At the r²SCAN level, caesium silver antimony bromide (space group Fm-3m) (in the Cs2AgSbI6 lattice) shows a hole effective mass mh* harmonically averaged over directions of 0.607 m_e.

At the GGA-PBEsol level, ordered Ge2.5Si0.5N4 (space group Pm) (+0.5% [010] uniaxial strain) shows an a-axis lattice constant of 7.964 Å, a unit cell dimension b of 3.070 Å, a unit cell dimension c of 7.981 Å, a ρ of 4.940 g/cc, a ⟨dNN⟩ of 1.809 Å and a shortest bond length from N to its first coordination sphere of 1.738 Å.

According to GGA-PBE, monogermane (space group Cmcm) has a density of electronic states g(E) within roughly 0.2 eV on either side of the Fermi level of 0.138 states/eV per atom.

Measurements on BN (hexagonal (layered), P63/mmc) find a smallest direct gap of 6.42 eV (film, 300 K, photocurrent excitation spectroscopy). At the LDA (VWN) level, boron nitride (space group P-6m2) (+0.5% [11-20] uniaxial strain) shows a theoretical smallest valence-to-conduction band gap at the same k-point of 4.254 eV.

According to r²SCAN, strontium aluminum zirconium oxide (SrAl2ZrO6) (space group R32) has a ρ of 5.343 g/cc, a ⟨dNN⟩ of 1.958 Å, an a-axis lattice constant of 5.262 Å, a unit cell dimension c of 12.78 Å and an average distance from the Zr site to its 3 nearest neighbors of 2.074 Å.

According to GGA-PBEsol, magnesium zinc oxide (MgZn2O3) (space group P3m1) (remark: without LO-TO splitting) has a highest Γ-point phonon frequency of 620 1/cm.

According to GGA-PBE, Ca3NF3 (space group Pm-3m) has a hole effective mass mh* harmonically averaged over directions of 0.683 m_e.

When KMgAs (P4/nmm) is measured, a = 4.546, c = 7.716 Å. According to GGA-PBEsol, KMgAs (space group P4/nmm) has a ρ of 2.909 g/cc, a ⟨dNN⟩ of 2.954 Å, an a-axis lattice constant of 4.524 Å, a unit cell dimension c of 7.715 Å and an average distance from the As site to its 4 nearest neighbors of 2.712 Å.

Experiment gives Ru (P63/mmc) a volume of 13.57 Å³/atom (diffraction). According to GFN1-xTB (tight binding), hcp Ru (space group P63/mmc) has a volume per atom of 14 Å³ per atom.

According to PET-OMat-S (machine-learned potential), CdCoO2 (space group R-3m) (+2.4% biaxial strain in the (0001) plane) has a volume per atom of 12 Å³ per atom.

According to GGA-PBEsol, ordered Si0.5Ge0.5 (space group Pmma) ((100) biaxial strain, ε = +1.2%) has a volume per atom of 22 Å³ per atom.

At the rSCAN level, ordered Ta0.25Nb0.75N (space group P-6m2) (+1.5% biaxial strain parallel to (10-10), zero out-of-plane strain) shows a density of electronic states g(E) within roughly 0.2 eV on either side of the Fermi level of 0.177 states/eV per atom.

According to GGA-PBE, LuScSi2O7 (space group C2) has a ΔEf of -3.1 eV atom⁻¹.

According to GGA-PBE, tungsten palladium silicide (WPdSi) (space group Pnma) ((001) biaxial strain, ε = +2%) has an a-axis lattice constant of 6.650 Å, a unit cell dimension b of 3.712 Å, a unit cell dimension c of 7.319 Å, a ρ of 11.70 g/cc, a ⟨dNN⟩ of 2.433 Å and a shortest bond length from W to its first coordination sphere of 2.601 Å.

At the rev-vdW-DF2 level, niobium rhenium telluride (NbReTe4) (space group P-6m2) shows a ρ of 8.441 g/cc, a ⟨dNN⟩ of 2.754 Å, an a-axis lattice constant of 3.652 Å, a unit cell dimension c of 13.45 Å and an average distance from the Te site to its 3 nearest neighbors of 2.754 Å.

At the GGA-PBE level, a sheet of iron dibromide (in the CuBr2 lattice) shows a total magnetic moment per atom of 1.3 Bohr magnetons per atom.

At the GGA-PBE level, barium strontium palladium antimonide (BaSrPd4Sb4) (space group C2/m) shows a ρ of 7.574 g/cc, a ⟨dNN⟩ of 2.823 Å, an a-axis lattice constant of 12.06 Å, a unit cell dimension b of 4.734 Å, a unit cell dimension c of 9.668 Å and a lattice parameter β (conventional cell) of 115.3 deg.

As measured, TiO2 (P42/mnm) has a band gap of 3.0 eV (rutile, direct). At the HSEsol level, rutile TiO2 (space group P42/mnm) shows a theoretical energy gap of 3.3 eV.

According to DFT-LDA, Sn5Ge4Si (space group Cm) (+1% uniaxial strain along [010]) has a density of electronic states g(E) within roughly 0.2 eV on either side of the Fermi level of 0.076 states/eV per atom, an E_strain of 0.789 meV/atom and a stress along the uniaxial loading direction (positive for tension) of 0.923 GPa.

According to RPBE, Mn2SeTe (space group C222) has a largest single-site spin moment (m_max) of 4.037 μB.

At the B3LYP level, Hg5Se4Te (space group I-4m2) (+2% uniaxial strain along [001], other dimensions held) shows a theoretical energy gap of 0.0 eV.

According to rev-vdW-DF2, tungsten chromium oxide (WCrO6) (space group Amm2) has an effective mass of electrons of 0.54 m_e.

At the optB86b-vdW level, thorium iron hydride (ThFe2H2) (space group P6/mmm) shows a density of electronic states g(E) within roughly 0.2 eV on either side of the Fermi level of 0.704 states/eV per atom, a spin polarization near the Fermi level of -18.28 % and a largest single-site spin moment (m_max) of 2.082 μB.

At the rev-vdW-DF2 level, a sheet of ordered SnS0.5Se0.5 (uniaxial ε = -1.2% along the shortest lattice translation) (remark: doubtful) shows an ionisation energy of 4.5 eV.

At the DFT-LDA level, Cu3S2Se (space group P-6m2) shows a density of electronic states g(E) within roughly 0.4 eV on either side of the Fermi level of 0.306 states/eV per atom.

At the PET-MAD-S 1.6 (machine-learned potential) level, HfWTi2O8 (space group Pmm2) (+1.5% biaxial strain in the (001) plane) (remark: doubtful: it relaxed to a cell whose proportions differ from the given one's by over 8%) shows a volume per atom of 17 Å³ per atom.

According to rev-vdW-DF2, Ge2Al2Te5 (space group P-3m1) has a ρ of 5.686 g/cc, a ⟨dNN⟩ of 2.859 Å, an a-axis lattice constant of 4.100 Å, a unit cell dimension c of 16.80 Å and an average distance from the Al site to its 6 nearest neighbors of 2.867 Å.

At the GGA-PBEsol level, Co3NiCu intermetallic (space group R3m) shows a volume per atom of 11 Å³ per atom.

According to rigid-ion Morse (force field), titanium tin oxide (Ti2Sn3O10) (space group P-42_1m) has a volume per atom of 11 Å³ per atom.

According to vdW-DF-C09, NiCoAl (space group F-43m) (-2.25% biaxial strain in the (001) plane) has a density of electronic states g(E) within roughly 0.2 eV on either side of the Fermi level of 1.556 states/eV per atom, a ⟨vF⟩ of 1.636 10⁵ m/s, a spin polarization near the Fermi level of -65.54 % and a largest single-site spin moment (m_max) of 0.660 μB.

As measured, Gd3NiGe2 (Pnma) has a = 11.473 Å (on the paper's own axes). According to PBE+U, Gd3NiGe2 (space group Pnma) has an a-axis lattice constant of 11.60 Å, a unit cell dimension b of 4.182 Å and a unit cell dimension c of 11.51 Å.

According to HSE06@PBE, rubidium gallium oxide (Rb3GaO3) (space group C2/m) (in the K3GaO3 lattice) has a theoretical energy gap of 4.7 eV.